Calculated properties

Crystal; Space group; Theory; Volume [Å³ per atom]; expt.
NiHf3S6; P31m; DFT (r2SCAN); 20.0; -
Hf3Ge2B4; P-3m1; DFT (r2SCAN); 12.8; -
tetragonal Pd₅YK₂As₂; I4/mmm, No. 139; DFT (r2SCAN); 21.3; -
tetragonal Sn₂Zr₂SbTe; P4/nmm, No. 129; DFT (r2SCAN); 24.2; -
cubic PtFe₃; Pm-3n, No. 223; DFT (r2SCAN); 13.2; PtFe3 (Pm-3m): volume 12.97 Å³/atom (diffraction)
monoclinic RuLiO₂; C2/m, No. 12; DFT (r2SCAN); 9.2; -
Cs2Cu2MgI3Br3; P21/m; r2SCAN+rVV10; 33.3; -
K6Li3Al3Sb2As4; Ibam; r2SCAN+rVV10; 26.2; -